Compound	Space group	Case	Theory	Remark	Result	observed
cubic cesium cadmium chloride	Pm-3m, cubic	-	PET-OMat-S (machine-learned potential)	-	volume 30.3 A^3/atom	volume = 28.12 Å³/atom (diffraction)
monoclinic AlH4Tl	C2/c, monoclinic	-	PBE	-	volume 12.0 A^3/atom	-
monoclinic N3Nb2V	C2/m, monoclinic	-	PBEsol	-	volume 9.9 A^3/atom	-
NaAgN2O4	Cm	-	PBE	-	calculated direct gap Eg,dir 1.885 eV	-
LiInSn2O6	Pmm2	-	PBE	doubtful: it includes the strain energy of another functional's geometry	formation energy from the elements -1.35 eV per atom	-
MgZnSnO4	Imma	+3% biaxial strain in the (001) plane, other dimensions held	rigid-ion Morse (force field)	-	energy difference ΔE with respect to the unstrained lattice 20.10 meV/atom; direction-averaged in-plane stress σip (positive for tension) 8.694 GPa	-
cubic GaMnNi2	Fm-3m, cubic	+0.5% equibiaxial strain in (001)	PBE	-	volume 12.3 A^3/atom	-
delafossite copper tantalum nitride	-	+1.6% (10-10) biaxial strain, out-of-plane dimension fixed	GLLB-SC	-	hole effective mass (harmonic mean over directions) 0.420 m₀	-
hexagonal BiNbSe4	P-6m2, hexagonal	-1.2% equibiaxial strain in (0001)	PBE+D3(BJ)	-	mean density of states in a window of roughly ±0.2 eV centred on EF 0.835 states/eV per atom; energy difference ΔE with respect to the unstrained lattice 2.135 meV/atom; direction-averaged in-plane stress σip (positive for tension) -1.308 GPa	-
rhombohedral CNNbTa	R3m, rhombohedral	-1.5% equibiaxial strain in (11-20)	LDA	-	mean density of states in a window of roughly ±0.2 eV centred on EF 0.303 states/eV per atom; mean magnitude of the group velocity on the Fermi surface 7.881 10⁵ m/s; energy difference ΔE with respect to the unstrained lattice 10.63 meV/atom; direction-averaged in-plane stress σip (positive for tension) -10.42 GPa	-
rhombohedral zinc germanium nitride (ZnGeN2)	R3m, rhombohedral	-	PBE+D3(BJ)	-	softest optical mode frequency at q = 0 (negative if unstable) 117.5 cm-1	-
tetragonal AsLuO6Pb2	P4/mmm, tetragonal	-	PET-MAD-S 1.6 (machine-learned potential)	-	volume 13.4 A^3/atom	-
tetragonal ordered Hg0.25Zn0.75S	P-4m2, tetragonal	+2.4% (001) biaxial strain, out-of-plane dimension fixed	Stillinger-Weber (force field)	-	softest optical mode frequency at q = 0 (negative if unstable) 48.14 cm-1	-
hexagonal BGaNP	P-6m2, hexagonal	-1.2% equibiaxial strain in (0001)	PBE+D3(BJ)	-	a 3.161 Å; lattice parameter c 6.715 Å; density 3.588 g cm⁻³; mean nearest-neighbour (NN) spacing 1.825 Å; shortest P–X distance (X in the first shell) 1.825 Å; first-shell P bond distance (max.) 1.825 Å	-
rhombohedral ordered Cd0.5Hg0.5Te	R-3m, rhombohedral	-	SCAN	-	mean density of states in a window of roughly ±0.2 eV centred on EF 0.526 states/eV per atom; mean magnitude of the group velocity on the Fermi surface 6.670 10⁵ m/s	-
tetragonal CoFe2Pd	P4/mmm, tetragonal	-	r2SCAN+rVV10	-	density of states at the Fermi level 0.855 states/eV per atom; electron spin polarization in an energy window around EF -68.41 %; maximum atom-resolved spin moment 3.008 Bohr magnetons	-
Sn2Ge2SeTe3	Pm	-	r2SCAN+rVV10	-	calculated direct gap Eg,dir 0.683 eV	-
PbSi9	I-4	-	GFN1-xTB (tight binding)	-	calculated direct gap Eg,dir 0.597 eV	-
trigonal copper cadmium tin sulfide (Cu2CdSnS4)	P-3m1, trigonal	at 5 GPa	PBEsol	doubtful	density of states at the Fermi level 0.549 states/eV per atom	-
S2Se2SnZr	-	nanosheet	r2SCAN	-	formation energy from the elements -0.98 eV per atom	-
GdYO2	R3m	+1% biaxial strain in the (0001) plane	MACE-MPA-0 (machine-learned potential)	-	volume 19.5 A^3/atom	-
Gd2Au2Ga6Si3	I4mm	-	PBE+U	-	a 4.503 Å; lattice parameter c 25.03 Å	-
monoclinic ordered Si2.5Ge0.5P4	Pm, monoclinic	-	PET-MAD-S 1.6 (machine-learned potential)	-	softest optical mode frequency at q = 0 (negative if unstable) -110.3 cm-1	-
monoclinic C2CdSe2	Pc, monoclinic	-	PBEsol	doubtful	mean density of states in a window of roughly ±0.2 eV centred on EF 0.073 states/eV per atom	-
orthorhombic MoNTi	F222, orthorhombic	-	r2SCAN	-	volume 11.9 A^3/atom	-
monoclinic AlGa2S3Se3Tl3	Cm, monoclinic	-	PET-MAD-S 1.6+D3(BJ) (machine-learned potential)	-	formation energy from the elements -0.51 eV per atom	-
triclinic PdPtS2Se2	P-1, triclinic	-	rev-vdW-DF2	doubtful: the gap is so narrow that the bands may be inverted	hole effective mass (harmonic mean over directions) 0.697 m₀	-
Au4AgIn2Sn	Pmm2	-	PBEsol	-	mean density of states in a window of roughly ±0.2 eV centred on EF 0.323 states/eV per atom	-
tetragonal Ba2NbO6Zr	P4/mmm, tetragonal	uniaxial strain ∥ [001]: -4.5%	PBE	-	volume 14.2 A^3/atom	-
tetragonal cobalt fluoride (CoF2)	P4_2/mnm, tetragonal	-0.8% equibiaxial strain in (001)	PBEsol	-	strain along the (001) plane normal 0.748 %	-
Fe5Pt2Ni3	P4/mmm	-1% biaxial strain in the (001) plane	WC	-	calculated VBM–CBM gap 0.00 eV	-
BaPbTi2O6	Pmm2	+1.6% biaxial strain in the (010) plane, other dimensions held	PBEsol	doubtful	hole effective mass (harmonic mean over directions) 1.124 m₀	-